formula; space group; system; functional; remark; result; measured
CsBi4Te6; C2/m; -; DFT-PBEsol; -; "lattice constant a 51.551 angstrom; b 4.378 angstrom; c-axis lattice parameter 14.354 angstrom; β angle 101.37 °"; a = 51.92, b = 4.402, c = 14.512 Å (single crystal, 293 K, single-crystal X-ray diffraction, on the paper's own axes)
Na2Ti6O13; C2/m; -; hybrid DFT (HSE06); -; "lattice constant a 15.111 angstrom; c-axis lattice parameter 9.162 angstrom; β angle 99.10 °"; -
Ba2ZnSi2O7; C2/c; -; DFT-PBEsol; -; static εr 9.8; static permittivity = 7.5 (ceramic, at microwave frequency)
BaV2O6·H2O; P212121; -; r2SCAN+D3; -; bulk modulus B 35 GPa; -
triclinic CuWO4; -; -; HSE06, corrected for spin-orbit coupling; -; E_form -1.65 eV atom⁻¹; formation enthalpy = -1105 kJ/mol (298 K)
zinc-blende ZnTe; -; -; HSEsol; -; bulk modulus B 52 GPa; bulk modulus = 51 GPa (zincblende)
IrAs3; Im-3; -; hybrid DFT (HSE06); -; bulk modulus B 152 GPa; bulk modulus = 150 GPa (skutterudite)
brown phase BaNd2CuO5; -; -; HSE06+D3; of the electrons alone, at long wavelengths; "index of refraction (n) 2.11; birefringence 0.0221"; -
zircon-type HoVO4; -; -; r2SCAN+D3; -; "effective isotropic shear modulus μ 56.5 GPa; aggregate Young's modulus 151 GPa; Poisson's ratio (polycrystalline average) 0.334; c11 278 GPa; c12 54.7 GPa; c13 93.4 GPa"; C11 = 246.4 GPa
T′-Nd2CuO4; -; -; LAK; 4f moments left out; spin magnetic moment of Cu 0.55 μ_B; ordered moment = 0.46 μB (for Cu, neutron scattering)
Be; P63/mmc; -; optB88-vdW; without LO-TO splitting; top zone-centre optical mode 680 cm-1; -
ferroelectric LiNbO3; R3c; -; DFT (r2SCAN); -; "c33 242 GPa; c44 60.0 GPa; c66 72.9 GPa"; C33 = 245 GPa (single crystal, constant field), C44 = 60 GPa (single crystal, constant field), C66 = 75 GPa (single crystal, constant electric field)
PtSe2; P-3m1; -; MS2; without LO-TO splitting; top zone-centre optical mode 236 cm-1; -
Ba3Er2P4S16; Pbcn; on the r2SCAN structure; DD-RSH-CAM; 4f levels left out; theoretical smallest direct gap 4.16 eV; -
Heusler Co2MnSi; -; -; DFT (r2SCAN); -; volume 10.9 A^3/atom; volume = 11.09 Å³/atom (diffraction)
YbAgGe; P-62m; -; HSEsol; -; volume 20.6 A^3/atom; volume = 19.81 Å³/atom (diffraction)
LiBaF3; Pm-3m; -; r2SCAN+D3; of the electrons alone, at long wavelengths; "index of refraction (n) 1.59; birefringence 0.000"; refractive index = 1.544 (powder, at 589 nm, grain immersion)
L10 FePt; -; -; LAK; -; E_form -0.38 eV atom⁻¹; formation enthalpy = -45.9 kJ/mol (give or take 0.02)
chalcopyrite ZnSiAs2; -; -; HSEsol; -; E_form -0.28 eV atom⁻¹; formation enthalpy = -92.9 kJ/mol
rock-salt CaO; Fm-3m; on the r2SCAN structure; hybrid DFT (HSE06); -; theoretical smallest direct gap 5.73 eV; smallest direct gap = 6.88 eV (NaCl type, single crystal, 2 K, direct gap at X point)
Co2SiO4; Pnma; -; vdW-DF2; -; spin magnetic moment of Co 2.47 μ_B; ordered moment = 3.86 μB (olivine, single crystal, for Co, 2.5 K, Co1 site (0,0,0), total moment, single-crystal neutron diffraction)
Bi4GeTe7; P-3m1; -; DFT-PBE; -; E_form -0.21 eV atom⁻¹; formation enthalpy = -231.7 kJ/mol (powder, 298 K, EMF of concentration cells)
dhcp La; P63/mmc; -; revPBE+D3; -; spin magnetic moment of La 0.00 μ_B; -
orthorhombic SiSe2; Ibam; on the r2SCAN+rVV10 structure; DD-RSH-CAM with spin-orbit coupling; -; theoretical smallest direct gap 3.52 eV; -
half-Heusler TiPtSn; -; -; BLYP; -; E_form -0.81 eV atom⁻¹; -
zinc-blende SiC; -; -; LAK; -; lattice constant a 4.367 angstrom; a = 4.348 Å (cubic)
Fe2BP3O12; P63/m; -; r2SCAN+U; -; theoretical smallest direct gap 3.01 eV; -
half-Heusler MnPtSn; -; -; DFT (LDA); -; spin magnetic moment of Mn 3.34 μ_B; ordered moment = 3.52 μB (cubic half-Heusler, for Mn, 2 K, powder neutron diffraction)
SnGeS3; P21/c; on the r2SCAN+rVV10 structure; evGW0; -; theoretical smallest direct gap 2.82 eV; band gap = 2.23 eV
Ba4Ru3O10; Cmce; -; hybrid DFT (HSE06); -; spin magnetic moment of Ru 1.23 μ_B; ordered moment = 1 μB (for Ru, neutron powder diffraction)
Rb5Li6B11O22; C2; on the r2SCAN structure; DD-RSH-CAM with spin-orbit coupling; -; theoretical bandgap 8.99 eV; -
CsCl-type MgAg; -; -; DFT-PBEsol; -; lattice constant a 3.283 angstrom; a = 3.31 Å (β, cP2)